First-principles data

crystal  symmetry  functional  remark  result  experiment
barium cadmium oxide (Ba3CdO4)  Pm-3m  DFT-PBE  -  VRH shear modulus G 35.64 GPa; Young's modulus (Voigt–Reuss–Hill average) 91.65 GPa; νH 0.286; polycrystalline longitudinal sound velocity 4.455 km s⁻¹; aggregate shear-wave velocity VS 2.440 km s⁻¹; Debye temperature (elastic) 296.4 K  -
MgAg2  Immm  PET-OMAD-S (machine-learned potential)  -  VRH shear modulus G 25.23 GPa; Young's modulus (Voigt–Reuss–Hill average) 68.65 GPa; νH 0.360; polycrystalline longitudinal sound velocity 3.866 km s⁻¹; aggregate shear-wave velocity VS 1.807 km s⁻¹; Debye temperature (elastic) 234.7 K  -
ScTaRu2Si2  Pmn21  PET-OMat-S (machine-learned potential)  -  VRH shear modulus G 83.75 GPa; Young's modulus (Voigt–Reuss–Hill average) 219.5 GPa; νH 0.310; polycrystalline longitudinal sound velocity 5.920 km s⁻¹; aggregate shear-wave velocity VS 3.104 km s⁻¹; Debye temperature (elastic) 415.3 K  -
zincblende Si0.5Ge0.5  -  PET-OMAD-S (machine-learned potential)  -  VRH shear modulus G 46.31 GPa; Young's modulus (Voigt–Reuss–Hill average) 115.7 GPa; C11 121.0 GPa; C12 54.57 GPa; C44 57.87 GPa; νH 0.249  -
As3Ga6N2P  P1  PET-OMat-S (machine-learned potential)  -  VRH shear modulus G 52.84 GPa; Young's modulus (Voigt–Reuss–Hill average) 131.4 GPa; highest zone-center phonon frequency of the computed cell 522.8 cm-1; ΔH_mix relative to Ga3P2N (Cmc21) and Ga3As2N (Cmc21) 3.264 meV per atom; νH 0.243; empirically estimated Vickers hardness 7.979 GPa  -
intermetallic RhCo  P-6m2  PET-OMat-S (machine-learned potential)  -  VRH shear modulus G 107.5 GPa; Young's modulus (Voigt–Reuss–Hill average) 256.8 GPa; C11 298.4 GPa; C12 63.00 GPa; C13 56.06 GPa; C33 312.1 GPa  -
cubic gallium(III) antimonide  -  SevenNet-l3i5 (machine-learned potential)  -  VRH shear modulus G 16.98 GPa; Young's modulus (Voigt–Reuss–Hill average) 41.39 GPa; C11 41.30 GPa; C12 16.15 GPa; C44 20.76 GPa; νH 0.219  shear modulus = 34.2 GPa (isotropic average of measured elastic constants), Young's modulus = 85 GPa (polycrystal, 298 K), C11 = 88.39 GPa (single crystal, 298 K), C12 = 41.2 GPa (302 K, ultrasonic pulse-echo), C44 = 43.16 GPa (298 K, ultrasonic wave velocities), Poisson's ratio = 0.3 (sphalerite)
Be6ZnCdO8  Imm2  MACE-MPA-0+D3(BJ) (machine-learned potential)  -  VRH shear modulus G 53.87 GPa; Young's modulus (Voigt–Reuss–Hill average) 144.2 GPa; highest zone-center phonon frequency of the computed cell 932.3 cm-1; ΔH_mix relative to Be3ZnO4 (Amm2) and Be3CdO4 (Amm2) 18.67 meV per atom  -
NS2Sc3  Immm  MACE-MPA-0 (machine-learned potential)  -  VRH shear modulus G 70.14 GPa; Young's modulus (Voigt–Reuss–Hill average) 170.2 GPa; highest zone-center phonon frequency of the computed cell 382.7 cm-1; ΔH_mix relative to ScS (Fm-3m) and ScN (Fm-3m) 73.81 meV per atom; νH 0.213; polycrystalline longitudinal sound velocity 7.122 km s⁻¹  -
intermetallic AuCuAl2  P2_1/m  PET-MAD-S 1.6 (machine-learned potential)  -  VRH shear modulus G 40.62 GPa; Young's modulus (Voigt–Reuss–Hill average) 107.5 GPa; νH 0.323; polycrystalline longitudinal sound velocity 4.300 km s⁻¹; aggregate shear-wave velocity VS 2.200 km s⁻¹; Debye temperature (elastic) 294.0 K  -
O12Si3Ti2Zr  P1  MACE-MPA-0 (machine-learned potential)  -  VRH shear modulus G 11.24 GPa; Young's modulus (Voigt–Reuss–Hill average) 27.52 GPa; highest zone-center phonon frequency of the computed cell 1059 cm-1; ΔH_mix relative to TiSiO4 (P2) and ZrSiO4 (P2) 5.811 meV per atom; νH 0.224; polycrystalline longitudinal sound velocity 3.520 km s⁻¹  -
VNbO4  Pmn21  SevenNet-l3i5 (machine-learned potential)  -  VRH shear modulus G 59.13 GPa; Young's modulus (Voigt–Reuss–Hill average) 158.2 GPa  -
calcium indium gold nitride (Ca4InAuN2)  Amm2  PET-OMAD-S (machine-learned potential)  -  VRH shear modulus G 25.97 GPa; Young's modulus (Voigt–Reuss–Hill average) 67.03 GPa; highest zone-center phonon frequency of the computed cell 458.1 cm-1; ΔH_mix relative to Ca2AuN (P21/m) and Ca2InN (P21/m) 19.47 meV per atom; νH 0.290; polycrystalline longitudinal sound velocity 4.144 km s⁻¹  -
BiSbTe3  P2/m  PET-OMAD-S+D3(BJ) (machine-learned potential)  -  VRH shear modulus G 19.58 GPa; Young's modulus (Voigt–Reuss–Hill average) 51.25 GPa  -
Cs4Te5Se  Cm  MACE-MPA-0 (machine-learned potential)  doubtful: it relaxed to a cell whose proportions differ from the given one's by over 8%  VRH shear modulus G 5.02 GPa; Young's modulus (Voigt–Reuss–Hill average) 12.82 GPa; highest zone-center phonon frequency of the computed cell 198.7 cm-1; ΔH_mix relative to Cs2Te3 (Cc) and Cs2Se3 (Cc) 12.32 meV per atom; νH 0.277; polycrystalline longitudinal sound velocity 1.951 km s⁻¹  -
CsH6KO6Sn  R3  MACE-MPA-0 (machine-learned potential)  -  VRH shear modulus G 6.86 GPa; Young's modulus (Voigt–Reuss–Hill average) 18.85 GPa; highest zone-center phonon frequency of the computed cell 3458 cm-1; νH 0.373; polycrystalline longitudinal sound velocity 3.132 km s⁻¹; aggregate shear-wave velocity VS 1.408 km s⁻¹  -
MgSiO3  C2/m  SevenNet-l3i5 (machine-learned potential)  -  VRH shear modulus G 79.33 GPa; Young's modulus (Voigt–Reuss–Hill average) 194.6 GPa; νH 0.227; polycrystalline longitudinal sound velocity 8.340 km s⁻¹; aggregate shear-wave velocity VS 4.959 km s⁻¹; Debye temperature (elastic) 750.5 K  MgSiO3 (enstatite, Pbca): Poisson's ratio = 0.22, Debye temperature = 731 K (298 K, from elastic constants, from room-temperature elastic moduli); MgSiO3 (perovskite, Pnma): shear modulus = 184 GPa (isotropic aggregate value), longitudinal speed of sound = 10.94 km/s (298 K, isotropic average), transverse speed of sound = 6.53 km/s (298 K); MgSiO3 (phase not stated): Young's modulus = 90 GPa (ceramic)
Ge6Si5Sn  P-4m2  GFN1-xTB (tight binding)  -  VRH shear modulus G 34.71 GPa; Young's modulus (Voigt–Reuss–Hill average) 90.10 GPa; C11 127.7 GPa; C12 38.66 GPa; C13 57.13 GPa; C33 106.9 GPa  -
ordered W0.5Mo0.5N  P3m1  PET-MAD-S 1.6 (machine-learned potential)  -  VRH shear modulus G 64.19 GPa; Young's modulus (Voigt–Reuss–Hill average) 176.8 GPa; C11 309.8 GPa; C12 123.6 GPa; C13 259.2 GPa; C33 541.8 GPa  -
Zn3InSe3S  P4/mmm  PET-OMat-S (machine-learned potential)  -  VRH shear modulus G 33.15 GPa; Young's modulus (Voigt–Reuss–Hill average) 84.37 GPa; highest zone-center phonon frequency of the computed cell 246.9 cm-1; νH 0.273; polycrystalline longitudinal sound velocity 4.228 km s⁻¹; aggregate shear-wave velocity VS 2.364 km s⁻¹  -
scandium orthoaluminate  R-3  rigid-ion Morse (force field)  -  VRH shear modulus G 103.9 GPa; Young's modulus (Voigt–Reuss–Hill average) 272.1 GPa; C11 406.4 GPa; C12 158.6 GPa; C13 152.0 GPa; C33 400.0 GPa  ScAlO3 (perovskite, Pnma): shear modulus = 140 GPa (isotropic aggregate value)
intermetallic Mn2Fe2Ni7Pt5  I-42m  PET-OMat-S (machine-learned potential)  -  VRH shear modulus G 86.79 GPa; Young's modulus (Voigt–Reuss–Hill average) 222.4 GPa; highest zone-center phonon frequency of the computed cell 254.2 cm-1; ΔH_mix relative to MnFeNi6 (P4/mmm) and MnFePt6 (P4/mmm) -38.31 meV per atom  -
SnSi3C4  P-43m  PET-MAD-S 1.6 (machine-learned potential)  -  VRH shear modulus G 156.0 GPa; Young's modulus (Voigt–Reuss–Hill average) 367.9 GPa; highest zone-center phonon frequency of the computed cell 828.9 cm-1; ΔH_mix relative to SnC (F-43m) and SiC (F-43m) 108.1 meV per atom; νH 0.179; empirically estimated Vickers hardness 23.55 GPa  -
ordered Zr0.5Ti0.5Si  Pmn2_1  PET-OMat-S (machine-learned potential)  -  VRH shear modulus G 87.75 GPa; Young's modulus (Voigt–Reuss–Hill average) 217.8 GPa  -